Calculated properties

PbFe2Ca3O9 (space group P-3m1) was studied in HSE06, where its volume equals 12.6 Å³ per atom. Sn5Si7 (space group Cm) (at 3 GPa) was studied in SG4, where its volume equals 25.5 Å³ per atom. Fe2LaC2 (space group I4/mmm) (+4.5% biaxial strain in the (001) plane, other dimensions held) was studied in HSE06, where its density of states within about 0.2 eV of the Fermi level equals 0.311 states/eV per atom, its energy relative to the unstrained cell equals 72.13 meV/atom and its mean in-plane stress, positive in tension equals 19.43 GPa. K2Ag2TiSe4 (space group C222) was studied in PBEsol, where its elastic Debye temperature equals 166.5 K. MoW2Ta (space group Immm) (at 16 GPa) was studied in HSE06, where its lowest optical phonon at the zone centre (negative if imaginary) equals 168.1 cm⁻¹. Au2GeO3 (space group Cc) was studied in r2SCAN, where its mean distance from the Au site to its first shell of neighbours equals 2.248 Å. Sc3N2 (space group P-3m1) (+0.5% biaxial strain in the (0001) plane) was studied in r2SCAN, where its volume equals 14.3 Å³ per atom. Al2GaInSb3As (space group Cm) was studied in r2SCAN, where its volume equals 29.0 Å³ per atom. Within N12, ordered Ga0.2Al0.8P (space group Imm2) (remark: doubtful) is found to have an electron effective mass of 0.34 electron masses. NaH2N (space group P-421m) was studied in LDA (remark: without LO-TO splitting), where its highest zone-center phonon equals 3221 cm⁻¹. In experiments on NaH2N (Fddd), the highest zone-centre phonon is 3258 cm⁻¹ (powder, 295 K, Raman spectroscopy). IrGe (space group P4/nmm) was studied in PBEsol, where its density of states within about 0.2 eV of the Fermi level equals 0.771 states/eV per atom, its mean Fermi velocity equals 4.262 10⁵ m/s, its Drude plasma energy (mean over directions) equals 5.608 eV, its Drude plasma energy (in the basal plane) equals 6.133 eV, its Drude plasma energy (along c) equals 4.373 eV and its resistivity times mean free path, ρλ (mean over directions) equals 8.056 10⁻¹⁶ Ω m². Within SOGGA, Pd3Co (space group P4/mmm) (+2% biaxial strain in the (001) plane, other dimensions held) is found to have a lowest optical phonon at the zone centre (negative if imaginary) of 111.8 cm⁻¹.